Computed values

compound & symmetry & theory & result & measured \\
\hline
La$_{3}$AgSiS$_{7}$ & P6$_{3}$ & r²SCAN+rVV10 & volume per atom 22.8 Å3/atom & volume = 22.67 Å³/atom (293 K, diffraction) \\
Cr3Si-type Nb$_{3}$Os & - & r2SCAN & formation energy per atom -0.31 eV per atom & - \\